- Co$_{7}$SnAl$_{4}$ (P$\bar{3}$m1, no. 164): DFT (PBEsol) volume 12 Å³ per atom
- ordered In$_{0.4}$Ga$_{0.6}$P$_{0.6}$Sb$_{0.4}$ (R3m, no. 160): DFT (r2SCAN) lattice constant a 4.166 Å, lattice constant c 51.53 Å, density 4.986 g/cm³, mean distance to the nearest neighbour 2.495 Å
- Au$_{2}$CdGeS$_{4}$ (Pmn2$_{1}$, no. 31): DFT (PBEsol) (remark: doubtful) extinction coefficient at 589 nm 0.427
- layered LiCoO2: DFT (PBEsol) lowest optical phonon at the zone centre (negative if imaginary) 247.2 cm⁻¹
- K$_{2}$ZrTaO$_{6}$ (Fm$\bar{3}$m, no. 225), +2.25% biaxial strain in the (001) plane: DFT (LDA) density of states within about 0.2 eV of the Fermi level 0.523 states/eV per atom, energy relative to the unstrained cell 17.28 meV/atom, mean in-plane stress, positive in tension 8.760 GPa
- K$_{4}$Cd$_{4}$As$_{2}$BiSb (I4mm, no. 107): PET-OMat-S (machine-learned potential) volume 32 Å³ per atom
- Mg$_{2}$MnCdSeTe$_{3}$ (Pm, no. 6), on the lattice of Mg2CdHgSeTe3: DFT (PBEsol) electron effective mass 0.13 electron masses
- ordered MgMnS$_{1.5}$Te$_{0.5}$ (Cm, no. 8), spins up-up-down: DFT (PBEsol) mean distance to the nearest neighbour 2.452 Å
- WSSe (P$\bar{6}$m2, no. 187), +1% biaxial strain in the (0001) plane, other dimensions held: DFT (LDA) calculated smallest direct gap 0.756 eV; vs measured: WSSe (alloy, P63/mmc): optical gap = 1.77 eV (1 layer, micro-photoluminescence peak)
- Cd2Hg2SeTe3 (P3m1): MACE-MPA-0 (machine-learned potential) bulk modulus 35 GPa
- CsAuMnTe$_{2}$ (Cmme, no. 67), spins parallel: LDA+U magnetic moment 1.0 μB per atom
- Fe$_{3}$As$_{2}$O$_{8}$ (P$\bar{1}$, no. 2), -2% biaxial strain in the (001) plane: HISS magnetic moment 0.9 μB per atom
- LaCrCl$_{2}$F$_{4}$ (I4/mmm, no. 139), +1% biaxial strain in the (001) plane: r²SCAN+rVV10 calculated band gap 2.5 eV
- Ti$_{2}$Nb$_{4}$Mo$_{8}$AlAg (C2/m, no. 12), -1.6% uniaxial strain along [100]: DFT (PBEsol) calculated band gap 0.0 eV
- 2H-TaS$_{2}$ (P6$_{3}$/mmc, no. 194), -1.2% uniaxial strain along [1-100]: HSE06+D3(BJ) density of states within about 0.2 eV of the Fermi level 0.593 states/eV per atom, energy relative to the unstrained cell 1.694 meV/atom, uniaxial stress, positive in tension -2.526 GPa
- Rb$_{2}$BaCd$_{2}$Se$_{4}$ (C2/m, no. 12): vdW-DF-cx (remark: doubtful) hole mass (harmonic mean over directions) 0.943 m_e